DFT results

In6 N1 P3 Sb2 (P3m1, #156) by PBEsol → formation energy 0.0 eV per atom
Be1 Ga2 Te4 (I-4, #82), under biaxial strain of -1% in the (001) plane by LDA → hole mass (harmonic mean over directions) 0.223 m_e
Ca3 Fe2 I2 O5 (I4/mmm, #139) by PBEsol (remark: doubtful) → volume 16 Å³ per atom
Bi1 Br6 Cs2 In1 (Fm-3m, #225) by TASK → calculated smallest direct gap 1.689 eV
Cr1 In1 Te4 (P2/m, #10), -4.5% uniaxial deformation along [010] by vdW-DF-cx → calculated band gap 0.0 eV
As4 Ga3 In3 Sb2 (P3m1, #156) by r²SCAN → formation energy -0.3 eV per atom
C14H22CuN4 (P-1), at 0.5 GPa by HSE06+D3(BJ) (remark: doubtful: the cell isn't fully relaxed) → volume 8 Å³ per atom [observed: C14H22CuN4 (P-1) at ambient pressure: volume = 8.91 Å³/atom (173 K, diffraction)]
Mo2 Nb3 Ti2 (R-3m, #166), fixed Nb<sub>3</sub>W<sub>2</sub>Mo<sub>2</sub> cell by BEEF-vdW → density of states within about 0.2 eV of the Fermi level 1.179 states/eV per atom
Ag1 Hf1 Pd1 (I4mm, #107), -0.5% uniaxial deformation along [110] by optPBE-vdW → density of states within about 0.2 eV of the Fermi level 0.397 states/eV per atom, mean Fermi velocity 5.149 10⁵ m/s, energy relative to the unstrained cell 0.319 meV/atom, uniaxial stress, positive in tension -1.074 GPa
Al5 As7 Ga3 P1 (Pm, #6), fixed In<sub>3</sub>Al<sub>5</sub>PAs<sub>7</sub> cell by PBE0-1/3 → calculated smallest direct gap 2.689 eV, median energy of the optical transitions 6.027 eV
Ga1 S8 V4 (F-43m, #216) by PET-OMAD-S (machine-learned potential) → volume 17 Å³ per atom [observed: volume = 17.34 Å³/atom (diffraction)]
Ba1 H1 Na1 O1 (P4/nmm, #129) by HLE16 → mean electronic relative permittivity 3.203, long-wavelength refractive index (mean over directions) 1.790, birefringence (extraordinary less ordinary index) 0.050
manganese carbodiimide (P6<sub>3</sub>/mmc, #194) by HSE06 (remark: not the ground state) → shear modulus (Hill average) 31.21 GPa, Young's modulus (Hill average) 84.98 GPa, elastic constant C11 133.6 GPa, elastic constant C12 55.33 GPa, elastic constant C13 73.86 GPa, elastic constant C33 329.4 GPa
Ag3 Ba1 Ga4 Pd1 Sr1 (I2<sub>1</sub>2<sub>1</sub>2<sub>1</sub>, #24) by PBEsol → density of states within about 0.4 eV of the Fermi level 0.544 states/eV per atom
Ni2CuAl4 (R-3m) by MACE-MPA-0 (machine-learned potential) → bulk modulus 134 GPa
Al2 In1 N4 Y1 (P3m1, #156), under biaxial strain of -1.5% in the (0001) plane by HSE06 → calculated smallest direct gap 2.418 eV
S1 Se1 Zn2 (R3m, #160), at 3 gigapascals by PBEsol → hole mass (harmonic mean over directions) 0.287 m_e
Al1 Mo3 (Fm-3m, #225) by PBEsol → elastic constant C44 100.1 GPa, Poisson's ratio (Hill average) 0.375, longitudinal speed of sound in a polycrystal 6.037 km/s, transverse speed of sound in a polycrystal 2.698 km/s, elastic Debye temperature 367.0 K
Cd1 S2 Zn1 (P4/mmm, #123) by N12 → elastic constant C13 61.83 GPa, elastic constant C33 129.7 GPa, elastic constant C44 42.46 GPa, Poisson's ratio (Hill average) 0.301, longitudinal speed of sound in a polycrystal 4.918 km/s, transverse speed of sound in a polycrystal 2.622 km/s
orthorhombic antiperovskite Ca<sub>3</sub>SiO (Pnma, #62), +1% equibiaxial strain in (010), other strain components zero by N12 (remark: doubtful) → energy relative to the unstrained cell 1.655 meV/atom, mean in-plane stress, positive in tension 1.606 GPa
Fe3 Ir2 Ni6 Pd1 (Pmm2, #25), under biaxial strain of +2.4% in the (001) plane by PBEsol → lattice constant a 3.673 Å, lattice constant b 3.702 Å, lattice constant c 10.52 Å, density 11.73 g/cm³, mean distance to the nearest neighbour 2.508 Å, shortest distance from Ni to its first shell of neighbours 2.447 Å
Mn1 Pt2 Sc1 (P4/mmm, #123) by PBEsol+SOC → density of states within about 0.2 eV of the Fermi level 0.431 states/eV per atom, largest spin moment on one atom 3.538 μB, largest orbital moment on one atom, in size 0.038 μB
zinc-blende beryllium sulphide, under biaxial strain of -0.75% in the (111) plane by HSE06+BSE → refractive index at 589 nm with excitons 2.514
Pb5 S3 Sn1 Te3 (P3m1, #156), -2.4% uniaxial deformation along [0001] by GLLB-SC (remark: doubtful) → hole mass (harmonic mean over directions) 0.143 m_e